First-principles data

* Nb₂Mo₃Si₁₀ [Fmmm, orthorhombic]: DFT-r2SCAN volume 13.9 Å³ per atom
* Ni₃B (trinickel boride) [P1, triclinic], Cu on the Ni site (next to 3 B and 10 Ni), sublattice concentration 1/24: DFT (LDA) density of states within about 0.4 eV of the Fermi level 0.823 states/eV per atom
* ordered In₀.₄Ga₀.₆P₀.₈As₀.₂ [Cm, monoclinic]: PET-OMat-S (machine-learned potential) volume 23.5 Å³ per atom
* h-TiAl₂, Co on the Al site (site 3 of 3), sublattice concentration 1/24: DFT-PBEsol substitution energy 0.46 eV
* ordered AlP₀.₂₅As₀.₂₅Sb₀.₅(010) [Cm, monoclinic], 4.1 Å thick film: DFT-HSE06 electron affinity 3.51 eV
* trigonal dititanium carbide [R3̄m, rhombohedral], P on the C site, sublattice concentration 1/12: r2SCAN+D3(BJ) density of states within about 0.4 eV of the Fermi level 0.647 states/eV per atom
* Hf3Ni4Ge2Si2 [C2/m], In substituting for Si, 1 in 6: DFT-HSE06 density of states within about 0.4 eV of the Fermi level 0.267 states/eV per atom
* ScIn₂Se₄ [R3̄m, rhombohedral], free-standing 2D crystal, 1 monolayer: HSE06+D3(BJ) density of states within about 0.2 eV of the Fermi level 0.421 states/eV per atom
* ordered MoS₀.₅SeTe₀.₅, free-standing 2D crystal: DFT-r2SCAN (remark: doubtful) ionization potential 5.59 eV
* Cd₃HgZn₂Te₆ [Pm, monoclinic], neutral Te vacancy (next to 2 Cd, 1 Hg and 1 Zn), 24-atom cell, μi = μi(pure element): DFT-PBEsol defect formation energy 1.98 eV
* L21 ScCu₂Al: SOGGA calculated band gap 0.00 eV
* La₄Co₃NiO₁₀ [P1̄, triclinic]: DFT-HSE06 energy of formation -2.54 eV per atom
* ScTiAl₆ [P4/mmm, tetragonal], neutral Ti vacancy, 64-atom cell, μi = μi(pure element): SevenNet-l3i5 (machine-learned potential) defect formation energy 1.88 eV
* LuTaO₄ (lutetium tantalate) [P2₁/c, monoclinic], Zr on the Ta site, sublattice concentration 1/8: DFT-r2SCAN lattice constant a 7.499 Å, lattice constant b 5.232 Å, lattice constant c 7.491 Å, mean distance from the doped site to its 6 nearest neighbours 2.092 Å, change in volume per atom 0.227 %
* Rb₂InBiBrCl₅ [P1, triclinic]: PET-MAD-S 1.6 (machine-learned potential) energy of formation -1.58 eV per atom
* PbCdOCl₂(001) [P2₁/c, monoclinic], 8.9 Å thick film: DFT-PBEsol ionization potential 6.46 eV
* ordered AlP₀.₅As₀.₅(100) [Pca2₁, orthorhombic], 3.4 Å thick film: SCAN calculated band gap 2.22 eV
* NpSi2 [C2/c]: DFT-HSE06 density of states within about 0.4 eV of the Fermi level 0.465 states/eV per atom, largest spin moment on one atom 3.565 μB
* RhGa₄(101) [P4̄2₁c, tetragonal], 7.9 Å thick film: DFT-r2SCAN (remark: doubtful) density of states within about 0.2 eV of the Fermi level 0.223 states/eV per atom
* epsilon-indium monoselenide [P6̄m2, hexagonal]: DD-RSH-CAM calculated widest gap near the Fermi level 1.421 eV, calculated gap between filled and empty levels 1.421 eV [observed: band gap = 1.31 eV (4 K, near-band-edge photoluminescence peak)]
* Sc₃Au₂Ga₄ [C2/m, monoclinic], Zn on the Ga site (next to 1 Au and 2 Ga), sublattice concentration 1/16: DFT (LDA) density of states within about 0.4 eV of the Fermi level 0.507 states/eV per atom
* spinel GeCu₂O₄ [I4₁/amd, tetragonal], P on the O site, sublattice concentration 1/16: BEEF-vdW (remark: doubtful: it includes the strain energy of another functional's geometry) substitution energy 3.17 eV
* half-Heusler ZrPdGe(110) [F4̄3m, cubic], 8.6 Å thick film: DFT-PBEsol surface energy 2.07 J/m²
* CaSc2O4 [I41/amd], Se substituting for O, 1 in 16: DFT (LDA) (remark: doubtful: it includes the strain energy of another functional's geometry) substitution energy 4.42 eV